At the PET-OMAD-S (machine-learned potential) level, RbGaTe$_2$ [I4/mcm] (remark: without LO-TO splitting) shows a top zone-centre optical mode of 216 1/cm.
According to DFT-PBEsol, AgBiOTe [P4/nmm] (applied [001]–[110] shear of +2.25%) (remark: doubtful: the differences between the cells may be largely numerical noise or rounding; without LO-TO splitting) has a top zone-centre optical mode of 363 1/cm.
At the DFT-r2SCAN level, In$_3$As$_2$Sb [P6$_3$mc] (remark: without LO-TO splitting) shows a top zone-centre optical mode of 216 1/cm.
When unstrained CaO (Fm-3m) is measured, the highest zone-centre phonon is 295 cm⁻¹ (infrared dielectric response). According to PET-OMat-S+D3(BJ) (machine-learned potential), rock-salt CaO [Fm-3m] (+2% biaxial strain in the (110) plane) (remark: without LO-TO splitting) has a top zone-centre optical mode of 272 1/cm.
At the BLYP level, Hg$_3$Zn$_2$Te$_5$ [I$\bar{4}$m2] (remark: without LO-TO splitting) shows a top zone-centre optical mode of 168 1/cm.
At the DFT-PBEsol level, Hf$_2$AgCu [P4mm] (remark: without LO-TO splitting) shows a top zone-centre optical mode of 173 1/cm.
According to DFT-r2SCAN, Nb$_3$W$_2$Mo [P2/m] (+2.25% [001] uniaxial strain, lateral dimensions fixed) (remark: without LO-TO splitting) has a top zone-centre optical mode of 233 1/cm.
According to GAM, Y$_2$Ag$_3$ [I4/mmm] (lattice parameters set to Sc$_2$Ag$_3$ values) (remark: without LO-TO splitting) has a top zone-centre optical mode of 184 1/cm.
According to DFT-r2SCAN, Zr$_2$Si [I4/mcm] ((001) plane strained biaxially by +1.6%, remaining dimensions unchanged) (remark: without LO-TO splitting) has a top zone-centre optical mode of 321 1/cm.
Measurements on MgO (rocksalt, Fm-3m) find a highest zone-centre phonon of 396.5 cm⁻¹ (single crystal, 295 K, infrared reflectance). According to DFT-r2SCAN, MgO [R-3m] (remark: without LO-TO splitting) has a top zone-centre optical mode of 711 1/cm.
According to rVV10, TeP$_2$O$_6$F$_2$ [P$\bar{3}$] ((0001) in-plane biaxial strain of -1%) (remark: without LO-TO splitting) has a top zone-centre optical mode of 1002 1/cm.
According to DFT-r2SCAN, CsKAuP [Ama2] (lattice parameters set to RbKAuP values) (remark: without LO-TO splitting) has a top zone-centre optical mode of 320 1/cm.
According to optB88-vdW, Ti$_2$CuGe [P4/mmm] ((001) plane strained biaxially by +1%, remaining dimensions unchanged) (remark: doubtful: differences from other cells or methods may come from unequal k-meshes, smearings or other settings; without LO-TO splitting) has a top zone-centre optical mode of 291 1/cm.
According to DFT-PBEsol, Ga$_2$AsSb [P3m1] (+2.4% uniaxial strain parallel to [11$\bar{2}$0]) (remark: without LO-TO splitting) has a top zone-centre optical mode of 250 1/cm.
In experiments on Te (P3121), the highest zone-centre phonon is 141 cm⁻¹ (Raman at room temperature). At the DFT-PBEsol level, Te [P3121] (remark: doubtful: it relaxed to a cell whose proportions differ from the given one's by over 8%; without LO-TO splitting) shows a top zone-centre optical mode of 126 1/cm.
According to vdW-DF-cx, AlAu$_3$ [Pm$\bar{3}$m] (remark: without LO-TO splitting) has a top zone-centre optical mode of 172 1/cm.
According to PET-MAD-S 1.6 (machine-learned potential), Sr3Zn2P4 [C2/m] (remark: without LO-TO splitting) has a top zone-centre optical mode of 405 1/cm.
According to DFT-PBEsol, Pb$_2$Hg$_4$Se$_3$S$_3$ [P1] ((001) in-plane biaxial strain of +3%) (remark: without LO-TO splitting) has a top zone-centre optical mode of 266 1/cm.
At the PET-OMat-S (machine-learned potential) level, Mg$_3$Sc$_3$Au$_2$ [P$\bar{6}$2m] (remark: without LO-TO splitting) shows a top zone-centre optical mode of 258 1/cm.
In experiments on Li2O (Fm-3m), the highest zone-centre phonon is 520 cm⁻¹ (antifluorite, powder, Raman spectroscopy). At the rigid-ion Morse (force field) level, Li2O [Fm-3m] (remark: without LO-TO splitting) shows a top zone-centre optical mode of 561 1/cm.
At the PET-OMat-S (machine-learned potential) level, Al$_5$PAs$_2$Sb$_2$ [Imm2] (remark: without LO-TO splitting) shows a top zone-centre optical mode of 404 1/cm.
According to HSE06+D3(BJ), SO$_3$ [P2$_1$/c] ((001) in-plane biaxial strain of +2.25%) (remark: without LO-TO splitting) has a top zone-centre optical mode of 1561 1/cm.
According to DFT-r2SCAN, Cd$_4$HgTe$_5$ [I$\bar{4}$m2] (remark: without LO-TO splitting) has a top zone-centre optical mode of 157 1/cm.
According to DFT-HSE06, HfNi$_2$Si$_2$ [I4/mmm] (P = 15 GPa) (remark: without LO-TO splitting) has a top zone-centre optical mode of 569 1/cm.
At the rVV10 level, KSnFI$_2$ [P2$_1$/m] (remark: without LO-TO splitting) shows a top zone-centre optical mode of 369 1/cm.
At the DFT-PBEsol level, L12 HfPt$_3$ ((001) in-plane biaxial strain of -1.5%) (remark: without LO-TO splitting) shows a top zone-centre optical mode of 179 1/cm.
According to DFT-r2SCAN, Li$_2$ThGeSe$_4$ [P2/m] (remark: without LO-TO splitting) has a top zone-centre optical mode of 253 1/cm.
According to DFT-r2SCAN, Pb$_3$SrNb$_2$O$_9$ [P$\bar{3}$m1] (lattice parameters set to Ba$_3$SrNb$_2$O$_9$ values) (remark: without LO-TO splitting) has a top zone-centre optical mode of 869 1/cm.
At the DFT-r2SCAN level, Hf$_4$InPC$_2$ [P$\bar{6}$m2] (remark: without LO-TO splitting) shows a top zone-centre optical mode of 553 1/cm.
At the DFT-r2SCAN level, CdMgSTe [Pmm2] (remark: without LO-TO splitting) shows a top zone-centre optical mode of 316 1/cm.
According to PET-OMat-S (machine-learned potential), SnGe3S2Se2 [R3m] (-1.5% biaxial strain in the (0001) plane) (remark: without LO-TO splitting) has a top zone-centre optical mode of 270 1/cm.
According to DFT-r2SCAN, NaScS2O8 [P-3m1] (remark: without LO-TO splitting) has a top zone-centre optical mode of 1303 1/cm.